| Formula | Space group | System | Method | Remark | Result | lab value |
|---|---|---|---|---|---|---|
| tetragonal Ga3BP4 | P-4m2 | under biaxial strain of +0.75% in the (001) plane | DSH | - | computed smallest direct gap 1.505 eV | - |
| tetragonal Ag2Rh5 | I4/mmm | +2% strain applied along the [001] axis | r2SCAN+D3(BJ)-ATM | - | volume 14.7 Å³ per atom | - |
| tetragonal RbCuO | I4/mmm | - | HSEsol | - | computed band gap 2.68 eV | - |
| tetragonal LaYV2O8 | I-4 | under biaxial strain of -3% in the (100) plane, other dimensions fixed | HISS | - | computed smallest direct gap 5.236 eV | - |
| trigonal YTlPbI6 | P312 | - | DFT (r2SCAN) | - | energy of formation -1.31 eV per atom | - |
| Z-phase TaCrN | P4/nmm | +0.5% biaxial strain in the (100) plane | r2SCAN+SOC | - | volume 11.1 Å³ per atom | - |
| tetragonal MoGe | P4/nmm | - | DFT-PBEsol | - | bulk modulus 202 GPa | - |
| rhombohedral AlZn3 | R-3m | under biaxial strain of -3% in the (0001) plane | hybrid DFT (HSE06) | doubtful: it relaxed to a cell whose proportions differ from the given one's by over 8% | lowest optical phonon at the zone centre (negative if imaginary) 106.9 cm⁻¹ | - |
| tetragonal AlGaN2 | P-4m2 | 3/3 SL | evGW0@r2SCAN | - | computed band gap 4.42 eV | - |
| Al3AsTe2 | C2/m | - | DFT (r2SCAN) | - | computed band gap 0.00 eV | - |
| monoclinic Mg4CdZnS6 | P2/m | - | optB88-vdW | - | computed band gap 1.46 eV | - |
| NaYSeTe | I212121 | - | DFT-PBEsol | doubtful: it relaxed to a cell whose proportions differ from the given one's by over 8% | volume 31.3 Å³ per atom | - |
| trigonal GeSi3 | P3m1 | - | ωB97X | - | computed band gap 5.22 eV | - |
| trigonal CaMg2Bi2 | P-3m1 | under biaxial strain of +0.75% in the (0001) plane | vdW-DF3-opt2 | - | volume 30.0 Å³ per atom | unstrained CaMg2Bi2 (P-3m1): volume 29.76 Å³/atom (diffraction) |
| tetragonal TiNb2Al2 | P4/mbm | - | mBEEF | - | volume 16.8 Å³ per atom | - |
| orthorhombic TaNbBi2 | Pmm2 | under biaxial strain of +2% in the (010) plane | DFT (r2SCAN) | doubtful | energy relative to the unstrained cell 5.422 meV/atom | - |